Simulation summary

In the lab, B2O3 (P3121) shows a volume of 9.05 Å³/atom (diffraction). DFT-r2SCAN gives B2O3 (boron oxide) (P-6, hexagonal) a V/N of 14.2 Å^3/atom.